Simulation summary

When ordered W0.4Mo0.6N [P-6m2] is calculated with r2SCAN, the lattice constant a is 2.859 Å, the lattice constant c is 14.40 Å, the density is 11.82 g/cm³ and the mean distance to the nearest neighbour is 2.168 Å. We ran r2SCAN on InScPt2Ga2 [P-3m1] (pressure: 2.5 GPa) and found that its lattice constant a is 4.373 Å, its lattice constant c is 6.165 Å, its density is 11.21 g/cm³, its mean distance to the nearest neighbour is 2.660 Å, its shortest distance from Pt to its first shell of neighbours is 2.529 Å and its longest distance from Pt to its first shell of neighbours is 3.308 Å. We ran r2SCAN on Sc8ZrN6 [R-3] (pressure: 3 GPa) and found that its lattice constant a is 5.540 Å, its lattice constant c is 23.56 Å, its density is 4.255 g/cm³, its mean distance to the nearest neighbour is 2.184 Å, its shortest distance from Zr to its first shell of neighbours is 2.283 Å and its longest distance from Zr to its first shell of neighbours is 2.283 Å. We ran HSE06 on CaSn2Te3 [P-3m1] ((0001) in-plane biaxial strain of +1%) and found that its lattice constant a is 4.558 Å, its lattice constant c is 11.00 Å, its density is 5.541 g/cm³, its mean distance to the nearest neighbour is 3.202 Å, its shortest distance from Sn to its first shell of neighbours is 3.193 Å and its longest distance from Sn to its first shell of neighbours is 3.218 Å. We ran PBEsol on SmB5C [P4mm] (+0.5% biaxial strain in the (001) plane) and found that its lattice constant a is 4.149 Å, its lattice constant c is 3.893 Å, its density is 5.364 g/cm³, its mean distance to the nearest neighbour is 1.798 Å, its shortest distance from C to its first shell of neighbours is 1.539 Å and its longest distance from C to its first shell of neighbours is 1.674 Å. When ZrPd2In [P4/mmm] is calculated with r2SCAN, the lattice constant a is 3.405 Å, the lattice constant c is 6.346 Å, the density is 9.453 g/cm³ and the mean distance to the nearest neighbour is 2.853 Å. When MgAl2O4 [Cmcm] ((001) in-plane biaxial strain of +3.6%) is calculated with r2SCAN, the lattice constant a is 2.870 Å, the lattice constant b is 9.488 Å, the lattice constant c is 9.205 Å, the density is 3.769 g/cm³, the mean distance to the nearest neighbour is 1.913 Å and the shortest distance from Al to its first shell of neighbours is 1.834 Å. Measurements on MgAl2O4 (Cmcm) find a = 2.79, b = 9.213, c = 9.397 Å (single crystal, single-crystal X-ray diffraction, on the paper's own axes). Measurements on unstrained MgAl2O4 (spinel, Fd-3m) find a density of 3.58 g/cm³. We ran rVV10 on C4H12P10S8 [P-1] (pressure: 2 GPa) and found that its lattice constant a is 5.884 Å, its lattice constant b is 8.392 Å, its lattice constant c is 10.91 Å, its density is 2.062 g/cm³, its mean distance to the nearest neighbour is 1.623 Å and its shortest distance from P to its first shell of neighbours is 1.410 Å. When Ge7C [Pmm2] ((010) in-plane biaxial strain of +1%) is calculated with r2SCAN, the lattice constant a is 3.853 Å, the lattice constant b is 7.645 Å, the lattice constant c is 5.451 Å, the density is 5.381 g/cm³, the mean distance to the nearest neighbour is 2.242 Å and the shortest distance from Ge to its first shell of neighbours is 2.030 Å. We ran r2SCAN on SrNiO3 [Pm-3m] and found that its lattice constant a is 3.803 Å, its density is 5.868 g/cm³ and its mean distance to the nearest neighbour is 2.059 Å. We ran PBEsol on Ti4CoCu [P4/mmm] ((110) in-plane biaxial strain of -0.5%) and found that its lattice constant a is 2.927 Å, its lattice constant c is 9.971 Å, its density is 6.101 g/cm³, its mean distance to the nearest neighbour is 2.597 Å, its shortest distance from Co to its first shell of neighbours is 2.535 Å and its longest distance from Co to its first shell of neighbours is 2.552 Å. When CuAu-ordered GaP0.5As0.5 is calculated with PBEsol, the lattice constant a is 3.923 Å, the lattice constant c is 5.545 Å, the density is 4.775 g/cm³, the mean distance to the nearest neighbour is 2.388 Å, the shortest distance from As to its first shell of neighbours is 2.431 Å and the longest distance from As to its first shell of neighbours is 2.431 Å. When pyrochlore-type In2Si2O7 is calculated with HSE06, the lattice constant a is 9.418 Å, the density is 6.325 g/cm³, the mean distance to the nearest neighbour is 1.861 Å, the shortest distance from Si to its first shell of neighbours is 1.795 Å and the longest distance from Si to its first shell of neighbours is 1.795 Å. Measurements on it find a = 9.413 Å (powder, X-ray diffraction). Measurements on In2Si2O7 (C2/m) find a density of 5112 kg/m³. When LaAg7O12 [Im-3] is calculated with r2SCAN, the lattice constant a is 7.863 Å, the density is 7.418 g/cm³ and the mean distance to the nearest neighbour is 2.086 Å. We ran r2SCAN on Sc3RhCo2 [I4/mmm] and found that its lattice constant a is 4.489 Å, its lattice constant c is 19.05 Å, its density is 6.154 g/cm³, its mean distance to the nearest neighbour is 2.742 Å, its shortest distance from Co to its first shell of neighbours is 2.732 Å and its longest distance from Co to its first shell of neighbours is 2.760 Å. We ran r2SCAN on Cu2HgSnTe4 [Fmm2] and found that its lattice constant a is 8.840 Å, its lattice constant b is 8.867 Å, its lattice constant c is 12.38 Å, its density is 6.551 g/cm³ and its mean distance to the nearest neighbour is 2.644 Å. Experiment gives Cu2HgSnTe4 (tetragonal, I-42m) a density of 6.81 g/cm³ (calculated from X-ray cell).